## TiMnSi2 (space group P21)
DFT-PBEsol results
lattice constant a: 4.644 Å
lattice constant b: 4.761 Å
lattice constant c: 4.660 Å
density: 5.128 g/cm³
mean distance to the nearest neighbour: 2.362 Å
β of the conventional cell: 92.42 °

## MgMnSeTe (space group Pm, monoclinic)
DFT-PBEsol results
lattice constant a: 6.869 Å
lattice constant b: 3.949 Å
lattice constant c: 6.873 Å
density: 5.406 g/cm³
mean distance to the nearest neighbour: 2.738 Å
β of the conventional cell: 109.6 °

## AsNiO$_4$Pb (space group P$\bar{1}$, triclinic)
PBE+U results
lattice constant a: 4.907 Å
lattice constant b: 5.921 Å
lattice constant c: 8.954 Å

## β-N$_4$Sn$_3$, ε_[0001] = +1.5%, uniaxial
DFT-PBE results
lattice constant a: 8.903 Å
lattice constant c: 3.523 Å
density: 5.659 g/cm³
mean distance to the nearest neighbour: 2.056 Å
shortest distance from N to its first shell of neighbours: 2.047 Å
longest distance from N to its first shell of neighbours: 2.079 Å
measured: unstrained N4Sn3 (γ, spinel, Fd-3m): density = 7.42 g/cm³

## HfN$_4$Nb$_2$Ti (space group Pmm2, orthorhombic)
DFT-PBEsol results
lattice constant a: 3.081 Å
lattice constant b: 4.372 Å
lattice constant c: 6.204 Å
density: 9.302 g/cm³
mean distance to the nearest neighbour: 2.161 Å
shortest distance from Nb to its first shell of neighbours: 2.186 Å

## cubic perovskite O$_3$PbSn, under an applied pressure of 6 GPa
DFT-PBE results
lattice constant a: 4.064 Å
density: 9.247 g/cm³
mean distance to the nearest neighbour: 2.201 Å
shortest distance from Sn to its first shell of neighbours: 2.032 Å
longest distance from Sn to its first shell of neighbours: 2.032 Å
change in volume: -3.631 %
measured: O3PbSn (phase not stated) at ambient pressure: density = 8.1 g/cm³

## S$_2$Se$_2$TaTi (space group C2/m, monoclinic), (100)-plane biaxial strain: -1.5%
PBE+D3(BJ) results
lattice constant a: 13.13 Å
lattice constant b: 3.349 Å
lattice constant c: 5.807 Å
density: 6.495 g/cm³
mean distance to the nearest neighbour: 2.464 Å
shortest distance from Ta to its first shell of neighbours: 2.452 Å

## Al$_2$InP$_3$ (space group Pmm2, orthorhombic)
DFT-r2SCAN results
lattice constant a: 3.964 Å
lattice constant b: 11.91 Å
lattice constant c: 5.608 Å
density: 3.283 g/cm³
mean distance to the nearest neighbour: 2.397 Å
shortest distance from P to its first shell of neighbours: 2.361 Å

## Hg2P3Cl (space group C2/c), +1.6% uniaxial strain along [100]
DFT-PBEsol results
lattice constant a: 7.983 Å
lattice constant b: 8.741 Å
lattice constant c: 7.553 Å
density: 6.749 g/cm³
mean distance to the nearest neighbour: 2.418 Å
shortest distance from Hg to its first shell of neighbours: 2.460 Å
measured: Hg2P3Cl (C2/c): a = 7.834, b = 8.844 Å (crystal structure refinement, on the paper's own axes)

## Bi$_2$Ni$_3$Sn$_2$ (space group C2/m, monoclinic)
DFT-r2SCAN results
lattice constant a: 12.49 Å
lattice constant b: 4.103 Å
lattice constant c: 5.473 Å
density: 10.21 g/cm³
mean distance to the nearest neighbour: 2.644 Å
β of the conventional cell: 105.4 °

## Zn5Sn (space group R32)
DFT-PBE results
lattice constant a: 4.623 Å
lattice constant c: 18.14 Å
density: 6.613 g/cm³
mean distance to the nearest neighbour: 2.681 Å

## C$_3$Ge$_3$Si$_4$Sn$_2$ (space group P3m1, trigonal), ε_[1$\bar{1}$00] = -0.8%, uniaxial
rev-vdW-DF2 results
lattice constant a: 3.366 Å
lattice constant c: 21.20 Å
density: 4.795 g/cm³
mean distance to the nearest neighbour: 2.130 Å
shortest distance from Sn to its first shell of neighbours: 2.094 Å
longest distance from Sn to its first shell of neighbours: 2.277 Å

## MnO$_6$Sc$_3$ (space group Cmc2$_1$, orthorhombic)
PBE+U results
lattice constant a: 8.444 Å
lattice constant b: 10.35 Å
lattice constant c: 5.198 Å

## GeMo$_2$Si$_3$ (space group Amm2, orthorhombic)
DFT-r2SCAN results
lattice constant a: 4.572 Å
lattice constant b: 4.575 Å
lattice constant c: 7.914 Å
density: 6.998 g/cm³
mean distance to the nearest neighbour: 2.600 Å
shortest distance from Mo to its first shell of neighbours: 2.606 Å

## HfN$_3$TiV (space group P3m1, trigonal)
DFT-r2SCAN results
lattice constant a: 3.070 Å
lattice constant c: 7.322 Å
density: 8.873 g/cm³
mean distance to the nearest neighbour: 2.134 Å

## Mg$_2$O$_5$Zn$_3$ (space group Imm2, orthorhombic), (001)-plane biaxial strain: -1%
DFT-r2SCAN results
lattice constant a: 3.196 Å
lattice constant b: 15.93 Å
lattice constant c: 4.625 Å
density: 4.582 g/cm³
mean distance to the nearest neighbour: 1.964 Å
shortest distance from Mg to its first shell of neighbours: 1.957 Å